First-principles data

[r2SCAN meta-GGA] GeHoIr (space group #62): volume per atom = 18.4 Å³ per atom
[r2SCAN meta-GGA] Al15C8Mo (space group #156): theoretical density = 3.14 g/cm3, ΔE vs. competing phases = 277 meV/atom, E_coh = 4.98 eV atom⁻¹, total density of states (TDOS) at E_F = 0.16 per eV per atom
[HSE06 with spin-orbit coupling] ordered Ga0.2Al0.8Sb (space group #44): E_g,dir − E_g (HSE06+SOC) = 0.25 eV, SOC-induced band gap narrowing (HSE06) = 0.23 eV
[r2SCAN meta-GGA] orthorhombic triiron boride (space group #62), Ni_i center: Δμ_tot of the cell upon incorporation of a single Ni atom = 1.46 μ_B
[r2SCAN meta-GGA] Li2CuAl2 (space group R-3m): net spin moment = 0.00 μB/atom
[RPBE] Eu2SrZn (001) (space group #123): RPBE molecular adsorption energy of N2 = -1.91 eV
[r2SCAN meta-GGA] bridgmanite (MgSiO3) (space group Pnma): bulk modulus B_0 = 257 GPa [measured: bulk modulus = 251 GPa (orthorhombic distorted perovskite, single crystal, 300 K, single-crystal XRD in DAC)]
[r2SCAN+rVV10] Cu2In2S5Zn (112) (space group #122) (remark: may be polar): surface energy γ = 0.74 J/m2